DFT results

Calculations on InGaSSe2 in Cc with DFT (r2SCAN) yield an average electron effective mass of 0.19 m₀.
With DFT (r2SCAN), we obtain for YbPdLi4 in F-43m a frequency of the lowest Γ-point optical mode (negative values denote imaginary frequencies) of -77.78 cm^-1.
With DFT (r2SCAN), we obtain for Ca2Au2SeTeF2 in P4mm a frequency of the lowest Γ-point optical mode (negative values denote imaginary frequencies) of -66.72 cm^-1.
With r2SCAN+D3(BJ), we obtain for Pt3SeS5 in R3 a theoretical bandgap of 0.64 eV.
With r2SCAN+D3(BJ)-ATM, we obtain for Zn2SnTe2Se2 in P2 a formation energy referenced to the P-42m phases of Zn2SnSe4 and Zn2SnTe4 of 17.60 meV per atom.
Calculations on A15 V3Ge (uniaxially strained by +2.4% along [110]) with DFT (r2SCAN) yield a DOS within ~0.2 eV of E_F of 1.336 states/eV per atom, an energy difference ΔE with respect to the unstrained lattice of 3.018 meV per atom and an axial stress under uniaxial loading (tensile positive) of 4.033 GPa.
With hybrid DFT (HSE06), we obtain for BaSr3Bi2O in Immm (remark: doubtful: the cell and its end members may not have kept one structure) a formation energy referenced to the I4/mmm phases of Ba4Bi2O and Sr4Bi2O of 53.34 meV per atom.
Calculations on GeSe in I4/m with hybrid DFT (HSE06) yield a theoretical bandgap of 1.53 eV. When GeSe (Pnma) is measured, the band gap is 1.08 eV (powder, optical reflectance).
Calculations on LiAgCu in Imm2 with SOGGA yield a ΔE_f of -0.01 eV per atom.
Calculations on Fr2AgGaF6 in Fm-3m with DFT (PBEsol) yield a ΔE_f of -2.38 eV per atom.
With DFT (PBEsol), we obtain for Ba2ZnF6 in P-3m1 (+1.5% uniaxial strain along [0001], other dimensions held) an energy difference ΔE with respect to the unstrained lattice of 1.174 meV per atom and an axial stress under uniaxial loading (tensile positive) of 1.720 GPa.
With DFT (r2SCAN), we obtain for AgCuIn2Se2Te2 in C2 an atomic volume of 29.1 Å^3/atom.
Calculations on Cs2Ag2ZrS3Se in P1 with DFT (PBEsol) yield a ΔE_f of -1.07 eV per atom.
With SevenNet-0 (machine-learned potential), we obtain for BaSr5SSe3Te2 in Cm (uniaxially strained by -2.4% along [100]) an atomic volume of 33.5 Å^3/atom.
With DFT (r2SCAN), we obtain for PtZn2Cu4 in I4/mmm a calculated density of 9.880 g/cm³, a ⟨d_NN⟩ of 2.521 Å, a lattice constant a of 5.042 Å, a lattice parameter c of 7.668 Å and a ⟨d⟩ from the Zn site to its 10 NNs of 2.599 Å.
Calculations on WTi3Si3Ge in Pm with DFT (PBEsol) yield a frequency of the lowest Γ-point optical mode (negative values denote imaginary frequencies) of 107.5 cm^-1, an electron-phonon coupling parameter of 0.418 and a mean free path of electrons at 300 K of 5.771 nm.
With PET-OMAD-S (machine-learned potential), we obtain for ordered In0.2Al0.8Sb in Imm2 (biaxially strained by +3% in the (001) plane, cell otherwise fixed) an energy difference ΔE with respect to the unstrained lattice of 17.28 meV per atom and an average in-plane stress (tensile positive) of 2.878 GPa.
With optB88-vdW, we obtain for PdSe2 in P21/c (biaxially strained by +1% in the (001) plane) an energy difference ΔE with respect to the unstrained lattice of 0.953 meV per atom and an average in-plane stress (tensile positive) of 0.685 GPa.
With WC, we obtain for In3Ga2AsBi4 in R3m (using the In3Ga2AsSb4 cell parameters) a theoretical bandgap of 0.00 eV.
Calculations on ScVO4 in Cmcm with DFT (r2SCAN) yield a lattice constant a of 5.683 Å, a cell length b of 8.430 Å, a lattice parameter c of 6.518 Å, a calculated density of 3.401 g/cm³ and a ⟨d_NN⟩ of 1.767 Å. In the lab, ScVO4 (I41/amd) shows a density of 3600 kg/m³.
With vdW-DF3-opt2, we obtain for ordered In0.8Ga0.2As in Imm2 (remark: doubtful: it includes the strain energy of another functional's geometry) a ΔE_f of -0.20 eV per atom.
With SevenNet-l3i5 (machine-learned potential), we obtain for KInO2 in R-3m a frequency of the lowest Γ-point optical mode (negative values denote imaginary frequencies) of 101.9 cm^-1.
With evGW@r2SCAN, we obtain for Cs6Au4BrCl in I4/mmm a theoretical lowest direct band-gap energy E_dir of 3.661 eV.
Calculations on Ba2PbSnSe3S in Pm (uniaxially strained by -1% along [001]) with DFT (PBEsol) yield an atomic volume of 30.6 Å^3/atom.